Calculated properties

Crystal, Symmetry, Case, lab value, Theory, Remark, Result
AlB3N4, C2/m, -, -, rVV10, -, calculated smallest direct gap 2.890 eV
C₂FV₃, "P4̄m2, #115", +2.4% biaxial strain in the (001) plane, -, PBE, -, calculated band gap 0.00 eV
Ru3IrO8, C2/m, -, -, BLYP, -, volume 11.1 Å³/atom
MoZrTaS6, -, "sheet, on the lattice of MoZrTaSe6", -, PBE, -, net magnetic moment 0.28 μB/atom
OsTcO6, P4/mmm, -, -, PBE, -, density of states within about 0.2 eV of the Fermi level 0.299 states/eV per atom
α-Ti, P63/mmc, +1.5% uniaxial strain along [1-100], unstrained Ti (P63/mmc): volume 17.66 Å³/atom (diffraction), GFN1-xTB (tight binding), -, volume 18.4 Å³/atom
AsCuSe₂, "I4̄2d, #122", -, "AsCuSe2 (phase not stated): formation enthalpy -73.8 kJ/mol (298 K, EMF)", PBEsol, -, formation energy 0.04 eV/atom
Ge₅Sn, "I4̄m2, #119", +1.5% uniaxial strain along [001], -, PBEsol, -, mean transverse strain -0.428 %
AlGaIn₂N₄, "Cm, #8", +1.5% uniaxial strain along [100], -, GLLB-SC, -, hole mass (harmonic mean over directions) 0.370 m_e
MoNTi, "R3m, #160", -, -, PBE, -, density 7.098 g/cm³; mean distance to the nearest neighbour 2.088 Å; lattice constant a 2.990 Å; lattice constant c 14.31 Å; mean distance from the Ti site to its 3 nearest neighbours 2.073 Å
Ge₂Si₅Sn, "P3m1, #156", +1.6% biaxial strain in the (0001) plane, -, PET-OMat-S (machine-learned potential), -, volume 23.5 Å³/atom
PbF₂ (lead fluoride), "Fm3̄m, #225", +1.5% biaxial strain in the (111) plane, "unstrained PbF2 (Fm-3m): highest zone-centre phonon 257 cm⁻¹ (300 K, Raman scattering)", PBEsol, without LO-TO splitting, highest zone-center phonon frequency 248 cm-1
GaN₄Y₃, "P3m1, #156", -, -, PBEsol, doubtful, mean electronic relative permittivity 7.224; long-wavelength refractive index (mean over directions) 2.688
4H-silicon carbide, -, -1.2% biaxial strain in the (0001) plane, "unstrained SiC (4H, P63mc): band gap 3.2 eV (indirect)", GW (G₀W₀@PBE), -, calculated band gap 3.04 eV
CrSb₂Zr, "P3̄m1, #164", -, -, SevenNet-l3i5 (machine-learned potential), not the ground state, lowest optical phonon at the zone centre (negative if imaginary) 111.1 cm⁻¹
CdSnGe2O4, Cm, -, -, HSE06@PBE, -, calculated band gap 1.82 eV